Al3B5N8 (Pmm2) by LDA (remark: doubtful: it includes the strain energy of another functional's geometry) -> formation energy from the elements -1.16 eV atom⁻¹
ordered TiTa0.5Nb0.5W2 (P2/m, monoclinic) by PET-OMat-S (machine-learned potential) -> formation energy from the elements -0.02 eV atom⁻¹
In2Ga5P7 (R3m) by PBEsol -> formation energy from the elements -0.32 eV atom⁻¹
HfZrVN3 (Imm2, orthorhombic) by TPSS (remark: doubtful: it includes the strain energy of another functional's geometry) -> formation energy from the elements -1.55 eV atom⁻¹
ordered ZnSnSe1.5Te1.5 (Cm, monoclinic) by PBE+D3(BJ) -> formation energy from the elements -0.20 eV atom⁻¹
InBNP (P3m1, trigonal) by PBEsol -> formation energy from the elements -0.20 eV atom⁻¹
OsSe2 (Pnnm, orthorhombic) by revTPSS (remark: doubtful: it includes the strain energy of another functional's geometry) -> formation energy from the elements -0.12 eV atom⁻¹ [measured: OsSe2 (Pa-3): formation enthalpy = -136 kJ/mol (powder, 298 K, torsion effusion decomposition pressures)]
Na2NiO2 (Immm, orthorhombic) by optB88-vdW (remark: doubtful: it includes the strain energy of another functional's geometry) -> formation energy from the elements -1.43 eV atom⁻¹
Hf4Pt3NiGe4 (R3m, rhombohedral) by r²SCAN -> formation energy from the elements -1.01 eV atom⁻¹
Ge2VSbS5 (P3m1, trigonal) by r²SCAN (remark: doubtful: it includes the strain energy of another functional's geometry) -> formation energy from the elements -0.41 eV atom⁻¹
Ta2ZrSi6 (C222, orthorhombic) by optB86b-vdW (remark: doubtful: it includes the strain energy of another functional's geometry) -> formation energy from the elements -0.50 eV atom⁻¹
CuAu-ordered AgInSe2 by r²SCAN+rVV10 -> formation energy from the elements -0.49 eV atom⁻¹ [measured: AgInSe2 (I-42d): formation enthalpy = -241.8 kJ/mol, or -0.6265 eV/atom]
ZnGa2S4 (Ama2, orthorhombic) by PET-OMAD-S (machine-learned potential) -> formation energy from the elements -0.74 eV atom⁻¹
ZrIn3N4 (Pm-3m, cubic) by MACE-MPA-0 (machine-learned potential) -> formation energy from the elements -0.11 eV atom⁻¹
MnCu2In (Fm-3m, cubic) by MACE-MPA-0 (machine-learned potential) -> formation energy from the elements 0.05 eV atom⁻¹
Ge5HfN8 (Pm, monoclinic) by PET-MAD-S 1.6 (machine-learned potential) -> formation energy from the elements -0.39 eV atom⁻¹
PdIrSi (P-62m, hexagonal) by PET-OMat-S (machine-learned potential) -> formation energy from the elements -0.56 eV atom⁻¹
PdFe3 (R-3m, rhombohedral) by PBEsol -> formation energy from the elements 0.13 eV atom⁻¹
Ga2Al4NSb5 (P3m1) by PET-OMAD-S (machine-learned potential) -> formation energy from the elements 0.02 eV atom⁻¹
high-temperature clinoenstatite (MgSiO3) (C2/c, monoclinic) by PBE+D3(BJ) -> formation energy from the elements -2.90 eV atom⁻¹ [measured: MgSiO3 (phase not stated): formation enthalpy = -370.2 kcal/mol (298 K)]
LuAl3O6 (R3) by r²SCAN -> formation energy from the elements -3.37 eV atom⁻¹
SnGe2O6 (C2) by LDA (remark: doubtful: it relaxed to a cell whose proportions differ from the given one's by over 8%) -> formation energy from the elements -1.72 eV atom⁻¹
CdHg2STe2 (P3m1) by WC (remark: doubtful: it includes the strain energy of another functional's geometry) -> formation energy from the elements -0.19 eV atom⁻¹
TaNbP2 (Imm2) by MACE-MPA-0 (machine-learned potential) -> formation energy from the elements -0.93 eV atom⁻¹
Ta2NbSi6 (C222, orthorhombic) by optB88-vdW (remark: doubtful: it includes the strain energy of another functional's geometry) -> formation energy from the elements -0.38 eV atom⁻¹
Zr2HfCN2 (I4/mmm, tetragonal) by PBEsol (remark: doubtful: it includes the strain energy of another functional's geometry) -> formation energy from the elements -1.67 eV atom⁻¹
CoRu3Ni2Si3 (I-4m2) by SevenNet-l3i5 (machine-learned potential) -> formation energy from the elements -0.01 eV atom⁻¹
BaAg2S2 (P-3m1, trigonal) by AM05 -> formation energy from the elements -0.84 eV atom⁻¹
ordered CoPdSi0.5Ge0.5 (P3m1, trigonal) by PET-OMat-S (machine-learned potential) (remark: doubtful: it relaxed to a cell whose proportions differ from the given one's by over 8%) -> formation energy from the elements -0.27 eV atom⁻¹
TiCo2Cu (P3m1, trigonal) by MACE-MPA-0 (machine-learned potential) -> formation energy from the elements 0.05 eV atom⁻¹
CsAgO (Cmcm) by rSCAN (remark: doubtful: it includes the strain energy of another functional's geometry) -> formation energy from the elements -0.83 eV atom⁻¹
ordered Zn2Sn0.5Si0.5O4 (F-43m, cubic) by SevenNet-0+D3(BJ) (machine-learned potential) -> formation energy from the elements -1.74 eV atom⁻¹